crystal & symmetry & case & experimental value & theory & remark & bulk modulus [GPa] \\
\hline
rhombohedral NiO (nickel oxide) & No. 166 & - & bulk modulus = 203 GPa (powder, synchrotron x-ray diffraction to 8 GPa) & PBE+U & - & 200 \\
tetragonal W-Ni-Cu-Al compound WNiCuAl & No. 99 & - & - & EAM (force field) & doubtful: it relaxed to a cell whose proportions differ from the given one's by over 8% & 131 \\
cubic Cu & No. 225 & - & bulk modulus = 142 GPa (fcc) & DFT-LDA & - & 189 \\
Li2PbO3 & Cmc21 & - & - & MACE-MPA-0 (machine-learned potential) & - & 60 \\
cubic B1 Pb1 Sc3 & No. 221 & - & - & DFT (PBE) & - & 79 \\
rhombohedral Na$_{2}$TaOsO$_{6}$ (sodium tantalum osmium oxide) & No. 148 & - & - & CHGNet 0.3.0 (machine-learned potential) & - & 116 \\
L12 ScIr3 & Pm-3m & - & - & DFT (PBE) & - & 246 \\
monoclinic Al2 C1 O1 Zr6 & No. 12 & - & - & SevenNet-0 (machine-learned potential) & - & 135 \\
cubic C1 Lu2 N1 Sc6 & No. 225 & - & - & DFT (PBE) & - & 77 \\
orthorhombic Mg-Sc-V compound Mg$_{2}$ScV & No. 47 & FM ordering & - & DFT (PBE) & - & 56 \\
trigonal As1 Ga2 N1 & No. 156 & - & - & MACE-MPA-0 (machine-learned potential) & - & 78 \\
GaYN2 & R3m & - & - & DFT (PBEsol) & - & 129 \\
monoclinic PdNiGe$_{2}$ (palladium nickel germanide) & No. 11 & - & - & PET-OMat-S (machine-learned potential) & - & 124 \\
cubic Nb-Ir compound NbIr$_{3}$ & No. 221 & - & - & DFT (PBE) & - & 320 \\
tetragonal Ga-Al-Bi compound GaAlBi$_{2}$ & No. 115 & same cell size and shape as GaAlSb$_{2}$ & - & DFT (PBE) & - & 58 \\
In3AlGa2S3Se3 & Cm & - & - & PET-MAD-S 1.6+D3(BJ) (machine-learned potential) & - & 33 \\
tetragonal Ba-Hf-Zn compound BaHfZn$_{2}$ & No. 123 & - & - & DFT (PBEsol) & - & 57 \\
hexagonal MnSe (manganese selenide) & No. 194 & - & - & PET-OMat-S (machine-learned potential) & - & 28 \\
tetragonal Pb$_{2}$GaVO$_{6}$ (lead gallium vanadium oxide) & No. 123 & - & - & PET-MAD-S 1.6 (machine-learned potential) & - & 171 \\
hexagonal Hf-Zr-Au-Al compound HfZrAu$_{2}$Al$_{2}$ & No. 189 & - & - & PET-OMat-S (machine-learned potential) & - & 130 \\
rhombohedral Cs1 O6 S2 & No. 166 & - & - & DFT (PBE) & - & 121 \\
monoclinic Pb$_{3}$Si$_{5}$ (lead silicide) & No. 8 & - & - & PET-MAD-S 1.6 (machine-learned potential) & - & 49 \\
cubic O4 Te1 Zn1 & No. 216 & - & - & MACE-MPA-0+D3(BJ) (machine-learned potential) & - & 53 \\
orthorhombic Ge1 Si1 & No. 44 & - & - & DFT-LDA & - & 86 \\
trigonal BaSr$_{2}$Ti$_{3}$O$_{9}$ (barium strontium titanium oxide) & No. 164 & - & - & MACE-MPA-0 (machine-learned potential) & - & 174 \\
TiSiO4 & F-43m & on the lattice of ZrSiO4 & - & PET-OMat-S (machine-learned potential) & - & 63 \\
Cr2SeTe & Amm2 & - & - & MACE-MPA-0 (machine-learned potential) & - & 52 \\
cubic Hg1 Pd2 Sb1 & No. 225 & - & - & DFT-LDA & - & 149 \\
cubic CsKTe (cesium potassium telluride) & No. 216 & - & - & DFT-LDA & - & 15 \\
orthorhombic Ge1 Ni1 Pd1 Si1 & No. 26 & - & - & MACE-MPA-0 (machine-learned potential) & - & 131 \\
trigonal Li$_{2}$PtC$_{2}$ (lithium platinum carbide) & No. 164 & - & - & SevenNet-0 (machine-learned potential) & - & 62 \\
tetragonal HfTaSi$_{2}$ (hafnium tantalum silicide) & No. 123 & - & - & r2SCAN meta-GGA & - & 145 \\